Simulation summary

| Compound | Symmetry | System | measured | Functional | Remark | Result |
|---|---|---|---|---|---|---|
| SnS | Cmc21 | at 2 GPa | SnS (orthorhombic puckered-layer (Pmcn), Pnma) at ambient pressure: smallest direct gap 1.28 eV (300 K, polarized reflection/transmission) | DFT-HSE06 | - | theoretical direct band gap 1.254 eV |
| AgLa3O6 | P2/m, monoclinic | - | - | MACE-MPA-0 (machine-learned potential) | - | lowest optical-branch frequency at the BZ center (negative for an imaginary mode) 29.32 cm^-1 |
| CdPb2Se2Te | P-3m1, trigonal | - | - | DFT-r2SCAN | doubtful | electron effective mass m* 0.22 m₀ |
| Cd2PbSeSnTe3 | Pm, monoclinic | - | - | r2SCAN+rVV10 | - | E_f -0.4 eV per atom |